Computed values

According to r2SCAN, MnCoSn (Cmcm) has a mass density of 8.555 g cm⁻³, a mean nearest-neighbour distance of 2.592 Å, a length of lattice vector a of 4.362 Å, a b lattice parameter of 7.540 Å, a lattice constant c of 5.490 Å and an average of the 10 shortest interatomic distances from the Co site of 2.736 Å. As measured, MnCoSn (Ni2In type, P63/mmc) has a density of 9.17 g/cm³ (295 K, X-ray density, X-ray powder diffraction).

According to PBEsol, the strontium iron tin selenide Sr<sub>3</sub>Fe<sub>2</sub>SnSe<sub>9</sub> (P-3m1) has a mass density of 5.484 g cm⁻³, a mean nearest-neighbour distance of 2.599 Å, a length of lattice vector a of 7.114 Å, a lattice constant c of 8.318 Å and an average of the 2 shortest interatomic distances from the Se site of 2.487 Å.

According to r2SCAN, KNaCu2S2 (Pmma) (Cm order with 57% unlike pairs) has a mass density of 3.541 g cm⁻³, a mean nearest-neighbour distance of 2.552 Å, a length of lattice vector a of 8.859 Å, a b lattice parameter of 3.935 Å and a lattice constant c of 6.815 Å.

According to r2SCAN, Ti<sub>6</sub>W<sub>5</sub>Rh intermetallic (Immm) has a mass density of 11.54 g cm⁻³, a mean nearest-neighbour distance of 2.695 Å, a length of lattice vector a of 4.469 Å, a b lattice parameter of 6.345 Å, a lattice constant c of 13.28 Å and an average of the 8 shortest interatomic distances from the Rh site of 2.714 Å.

At the HSE06 level, argyrodite Li<sub>6</sub>PO<sub>5</sub>Br ((001) in-plane biaxial strain of +1%) shows a mass density of 2.692 g cm⁻³, a mean nearest-neighbour distance of 1.858 Å, a minimum first-shell coordination distance d<sub>min</sub> of Li of 1.926 Å, a distance from Li to its farthest first-shell neighbor of 1.974 Å and a (001) out-of-plane strain of -0.740 %.

At the PBEsol level, FeGe2 (P4/mmm) (spins alternating (100) planes) shows a mass density of 7.895 g cm⁻³ and a mean nearest-neighbour distance of 2.457 Å. Experimentally, FeGe2 (tetragonal, I4/mcm) has a density of 7.7 g/cm³.

According to PBEsol, the tin lead telluride Sn<sub>4</sub>PbTe<sub>5</sub> (I4/m) has a mass density of 6.991 g cm⁻³, a mean nearest-neighbour distance of 3.131 Å, a length of lattice vector a of 9.973 Å, a lattice constant c of 6.304 Å and an average of the 6 shortest interatomic distances from the Pb site of 3.185 Å.

According to r2SCAN, CuAu-ordered AgInSe2 (P-4m2) has a mass density of 5.642 g cm⁻³ and a mean nearest-neighbour distance of 2.625 Å. In the lab, AgInSe2 (chalcopyrite, I-42d) shows a density of 5.81 g/cm³ (X-ray).

According to r²SCAN+rVV10, the vanadium tin platinum sulfide VSn<sub>2</sub>PtS<sub>8</sub> (P-3m1) (↑↓↑↓ spin stacking of (10-10) planes) has a mass density of 4.924 g cm⁻³ and a mean nearest-neighbour distance of 2.472 Å.

At the r2SCAN level, Rh<sub>2</sub>CuAl<sub>4</sub> intermetallic (I4/mmm) shows a mass density of 6.309 g cm⁻³, a mean nearest-neighbour distance of 2.504 Å, a length of lattice vector a of 3.251 Å, a lattice constant c of 18.79 Å and an average of the 13 shortest interatomic distances from the Rh site of 2.782 Å.

At the r2SCAN level, Cd2PbSiP4 (I-42m) shows a mass density of 5.054 g cm⁻³, a mean nearest-neighbour distance of 2.383 Å, a length of lattice vector a of 5.702 Å, a lattice constant c of 11.80 Å and an average of the 4 shortest interatomic distances from the P site of 2.507 Å.

According to PBEsol, neptunium trichloride (P6<sub>3</sub>/m) has a mass density of 5.881 g cm⁻³, a mean nearest-neighbour distance of 2.856 Å, a length of lattice vector a of 7.291 Å, a lattice constant c of 4.212 Å and an average of the 11 shortest interatomic distances from the Cl site of 3.192 Å. Experiment gives it a density of 5.56 g/cm³ (hexagonal) and a = 7.405, c = 4.27 Å (hexagonal).

At the r2SCAN level, VCu3 (Fm-3m) shows a mass density of 8.429 g cm⁻³, a mean nearest-neighbour distance of 2.491 Å, a length of lattice vector a of 5.753 Å and an average of the 12 shortest interatomic distances from the Cu site of 2.619 Å.

According to HSE06, Ba3Te2O9 (R-3m) has a mass density of 6.692 g cm⁻³, a mean nearest-neighbour distance of 2.097 Å, a length of lattice vector a of 5.737 Å, a lattice constant c of 21.18 Å and an average of the 3 shortest interatomic distances from the Te site of 1.847 Å.

According to r²SCAN+D3(BJ), ScSb5Te9 (P3m1) has a mass density of 6.183 g cm⁻³, a mean nearest-neighbour distance of 2.994 Å, a length of lattice vector a of 4.254 Å, a lattice constant c of 30.88 Å and an average of the 6 shortest interatomic distances from the Sc site of 2.955 Å.

At the r2SCAN level, the magnesium vanadium oxide MgV<sub>2</sub>O<sub>5</sub> (Cmcm) shows a mass density of 3.881 g cm⁻³, a mean nearest-neighbour distance of 1.847 Å, a length of lattice vector a of 3.767 Å, a b lattice parameter of 9.466 Å, a lattice constant c of 9.896 Å and an average of the 5 shortest interatomic distances from the V site of 1.931 Å. In experiments on it, a = 3.692 Å (X-ray diffraction, on the paper's own axes).

According to rev-vdW-DF2, the hafnium titanium telluride Hf<sub>2</sub>TiTe<sub>6</sub> (C2/m) has a mass density of 7.507 g cm⁻³, a mean nearest-neighbour distance of 2.829 Å, a length of lattice vector a of 14.91 Å, a b lattice parameter of 3.870 Å, a lattice constant c of 9.434 Å and a conventional unit-cell parameter β of 107.9 degrees.

According to PBEsol, Ti<sub>5</sub>Co intermetallic (Cmmm) has a mass density of 5.459 g cm⁻³, a mean nearest-neighbour distance of 2.587 Å, a length of lattice vector a of 4.410 Å, a b lattice parameter of 13.53 Å, a lattice constant c of 3.043 Å and an average of the 12 shortest interatomic distances from the Ti site of 2.822 Å.

According to r²SCAN+D3(BJ), ZrNb<sub>2</sub>Se<sub>4</sub>Te<sub>2</sub> (P-3m1) has a mass density of 6.314 g cm⁻³, a mean nearest-neighbour distance of 2.672 Å, a length of lattice vector a of 3.652 Å, a lattice constant c of 19.31 Å and an average of the 6 shortest interatomic distances from the Nb site of 2.710 Å.

According to r2SCAN, ScInGaTiO6 (R3) has a mass density of 5.526 g cm⁻³, a mean nearest-neighbour distance of 1.999 Å, a length of lattice vector a of 5.243 Å, a lattice constant c of 14.14 Å and an average of the 6 shortest interatomic distances from the Ti site of 2.053 Å.

At the r2SCAN level, Pt2Co3Si4 (P3m1) shows a mass density of 9.222 g cm⁻³, a mean nearest-neighbour distance of 2.319 Å, a length of lattice vector a of 3.693 Å, a lattice constant c of 10.36 Å and an average distance from the Co site to the atoms in its nearest-neighbour shell of 2.366 Å.

At the PBEsol level, AuZnInSe3 (Cm) (P1 order with 57% unlike pairs) shows a mass density of 6.715 g cm⁻³, a mean nearest-neighbour distance of 2.472 Å, a length of lattice vector a of 7.204 Å, a b lattice parameter of 12.39 Å, a lattice constant c of 7.290 Å and a conventional unit-cell parameter β of 111.0 degrees.

According to r2SCAN, A15 Nb<sub>3</sub>Si (Pm-3n) ((001) in-plane biaxial strain of -2.25%) has a mass density of 7.892 g cm⁻³, a mean nearest-neighbour distance of 2.560 Å, a minimum first-shell coordination distance d<sub>min</sub> of Nb of 2.420 Å, a distance from Nb to its farthest first-shell neighbor of 3.170 Å and a (001) out-of-plane strain of 2.156 %. Experiment gives unstrained Nb3Si (hexagonal) a density of 7.8 g/cm³.

At the r2SCAN level, Sr2HfSnS6 (P4mm) shows a mass density of 4.124 g cm⁻³, a mean nearest-neighbour distance of 2.546 Å, a length of lattice vector a of 4.734 Å, a lattice constant c of 11.95 Å and an average of the 2 shortest interatomic distances from the S site of 2.645 Å.